We ran PBE0 on Al₂NP [P3m1, no. 156] (+2.4% strain along [11̄00], no Poisson relaxation) (remark: doubtful: the step to a band edge, which was taken from another method's bands, may not hold here) and found that its calculated energy gap is 0.00 eV.
When Sc3NiSi3 [C2/m] (-3% biaxial strain in the (001) plane) is calculated with DFT-PBEsol, the calculated energy gap is 0.00 eV.
We ran PBE+D3(BJ) on ZrSnS3Se [P3m1] (at 4.5 GPa) and found that its calculated energy gap is 0.26 eV.
When ordered Ga₀.₆Al₀.₄Sb [R3m, no. 160] (pressure: 1.5 GPa) is calculated with DFT-PBE (remark: doubtful: the gap is so narrow that the bands may be inverted), the orientationally averaged effective hole mass (harmonic average) is 0.061 m_e.
We ran CHGNet 0.3.0 (machine-learned potential) on a sheet of MoTe2 (-1% biaxial strain in its plane) and found that its lowest zone-centre optic mode frequency (negative when imaginary) is 91.65 cm^-1.
When Ta₃AlC₂ MAX phase is calculated with DFT-PBEsol, the formation energy from the elements is -0.64 eV per atom.
We ran PET-OMat-S (machine-learned potential) on Ir2Ni6TiSi3 [Pm] and found that its cell volume per atom is 12.1 A^3/atom.
When IrIn6Ge2O8 [Fm-3m] is calculated with SCAN, the calculated energy gap is 0.00 eV.
We ran DFT-r2SCAN on KSnSb [P6₃mc, no. 186] and found that its cell volume per atom is 36.8 A^3/atom. Experiment gives it a volume of 35.89 Å³/atom (diffraction).
We ran DFT-PBE on MgZn₅O₆ [Cm, no. 8] (+1.2% uniaxial deformation along [001]) and found that its maximum first-shell bond length around oxygen is 2.020 Å and its average lateral strain is -0.431 %.
We ran DFT-PBE on ordered HgS₀.₄Se₀.₆ [I4̄m2, no. 119] (remark: doubtful) and found that its Voigt–Reuss–Hill shear modulus is 13.88 GPa, its Hill-averaged Young's modulus is 37.78 GPa, its elastic stiffness c11 is 69.97 GPa, its elastic stiffness c12 is 26.13 GPa, its elastic stiffness c13 is 40.04 GPa and its elastic stiffness c33 is 55.29 GPa.
When cobalt fluoride [P4₂/mnm, no. 136] is calculated with PW91, the magnetic moment is 1.00 μB/atom.
We ran DFT-PBE on open-framework Si (Si24) [Cmcm] and found that its cell volume per atom is 22.0 A^3/atom. As measured, Si (Fd-3m) has a volume of 20.02 Å³/atom (diffraction).
We ran rev-vdW-DF2 on CdSnSbBi [Pmm2] (-3% biaxial strain in the (100) plane) and found that its cell volume per atom is 28.0 A^3/atom.
We ran MACE-MPA-0 (machine-learned potential) on InB₄Ge [Pmmm, no. 47] and found that its cell volume per atom is 11.1 A^3/atom.
When InGaAl₂Sb₄ [P3m1, no. 156] is calculated with DFT-r2SCAN (remark: doubtful: it includes the strain energy of another functional's geometry), the formation energy from the elements is -0.24 eV per atom.